r²SCAN+rVV10 predicts that orthorhombic Rb2HgSe2(031) [Ibam] has a γ_surf of 0.29 J m-2.

DFT (r2SCAN) predicts that cubic V6Ni16Si7 [Fm-3m] has a net magnetization of 0.12 μB/atom.

r²SCAN+rVV10 predicts that orthorhombic ScNiSi3 [Cmmm] has a G-modulus of 89 GPa and a Young's modulus of elasticity of 220 GPa.

r²SCAN, against HSE06's band edges gives the point defect Fe(Al) in chalcopyrite CuAlTe2 an EA − EV of 0.79 eV and a deepest defect transition level, from the nearer of the VBM and CBM of 0.79 eV.

DFT (r2SCAN) predicts that orthorhombic TaFeSi [Pnma] (spin-restricted) has a volume per atom of 13.2 Å³/atom.

r²SCAN+rVV10 predicts that cubic Sc4C3 [I-43d] has a mass density of 3.87 g/cc, a signed distance to the hull of all other phases (positive above) of -57 meV/atom and an E_coh per atom of 6.38 eV/atom.

DFT (r2SCAN) gives orthorhombic Y3TaN4 [Cmmm] a bulk modulus of 209 GPa.

r²SCAN+rVV10 predicts that monoclinic Cu2HgSnTe3Se(100) [Cm] has a γ_surf of 0.45 J m-2.

DFT (r2SCAN) gives monoclinic AgZn3InS5 [P21] a G-modulus of 25 GPa and a Young's modulus of elasticity of 68 GPa.

DFT (r2SCAN) gives a dilute V dopant in cubic Co21Al2B6 [Fm-3m] a ΔH_sol(V) of -1.23 eV, a solution energy of V at the solubility limit of 0.07 eV and a lattice volume change per dissolved vanadium atom of -0.8 Å^3.

r²SCANh predicts that tetragonal Ag7CuCd4Si4S16 [I-4] has a theoretical band gap of 1.98 eV.

hybrid DFT (HSE06) gives cubic AgBi5S8 [F-43m] a theoretical band gap of 2.09 eV.

r²SCAN, against HSE06's band edges gives the point defect Mn(P) in monoclinic BeP2 [C2/c] a depth of the donor charge transition level from the CBM of 0.90 eV and a deepest defect transition level, from the nearer of the VBM and CBM of 0.65 eV.

DD-r²SCANH with spin-orbit coupling gives tetragonal ordered Mg0.5Zn0.5S [I-42d] a theoretical band gap of 4.77 eV.

hybrid DFT (HSE06) gives double perovskite Ba2ScTaO6 an electron complexity factor (HSE06) of 2.2, a me* (HSE06, lightest direction) of 0.68 mₑ, a largest principal electron effective mass (HSE06) of 0.68 mₑ, a minimum vertical separation between the two lowest conduction bands near the CBM (HSE06) of 0.00 eV, an assured Nv*K* for electrons (HSE06) of 2.2 and an assured electron DOS mass mde calculated with the HSE06 hybrid functional of 1.16 mₑ.

DFT (r2SCAN) gives monoclinic Na2Ti3O7 [P21/m] a depth of the hole polaron level of 2.41 eV, a self-trapped hole (STH) binding energy of 1.01 eV and an O-site self-trapped hole (STH) level above the valence band edge of 2.41 eV.

hybrid DFT (HSE06) gives hexagonal CaIn2As2 [P63/mmc] a theoretical direct band gap of 0.45 eV and a theoretical band gap with SOC of 0.43 eV.

r²SCAN+rVV10 predicts that orthorhombic Cu2CdSiTe2Se2 [Fmm2] has a mass density of 5.71 g/cc, a signed distance to the hull of all other phases (positive above) of 32 meV/atom and an E_coh per atom of 3.41 eV/atom.

r²SCAN+rVV10 predicts that cubic Nd4ZnTe3 [Pm-3m] has a volume per atom of 30.9 Å³/atom.

DFT (r2SCAN) gives Hf24Mo8C32O [P1] (no spin) a volume per atom of 11.9 Å³/atom.

DFT (r2SCAN) predicts that the (021) surface of TaMoB [Cmcm] has a work function of 4.11 eV.

DFT (r2SCAN) predicts that tetragonal TlCu4Te3(001) [P4/mmm] has a work function of 3.66 eV.

r²SCAN+rVV10 predicts that cubic Hg2Ir2O7(211) [Fd-3m] has a γ_surf of 1.55 J m-2.

hybrid DFT (HSE06) predicts that monoclinic Ca4AsCl5 [C2/m] has a theoretical band gap of 2.60 eV.

RPA, on RPBE's structures predicts that the (101) surface of Zr2Si [I4/mcm] (sites: 1) has an E_ads(H) from the RPA of -1.03 eV, an E_ads(N) from the RPA of -2.50 eV and an E_ads(H) − E_ads(N) (RPA) of 1.47 eV.

DFT (r2SCAN) gives cubic HfNb2Mo(110) [F-43m] a work function of 4.39 eV.

DFT (r2SCAN) predicts that orthorhombic GdCoGa2 [Cmmm] has a G-modulus of 48 GPa and a Young's modulus of elasticity of 122 GPa.

r²SCAN+rVV10 predicts that hexagonal BaGe3 [P63/mmc] has a volume per atom of 25.5 Å³/atom.

DFT (r2SCAN) predicts that rhombohedral Pt3Te2 [R32] has a formation energy of -0.26 eV/atom.

r²SCAN+rVV10 predicts that monoclinic SiPN3 [P21] has a mass density of 3.03 g/cc, a signed distance to the hull of all other phases (positive above) of 7 meV/atom and an E_coh per atom of 5.41 eV/atom.

DFT (r2SCAN) predicts that hexagonal Ir7Sn4B3 [P63/m] has a G-modulus of 85 GPa and a Young's modulus of elasticity of 225 GPa.

DFT (r2SCAN) gives PtGe2 [Pnnm] a volume per atom of 17.7 Å³/atom. Measurements on it find a volume of 17.39 Å³/atom (diffraction).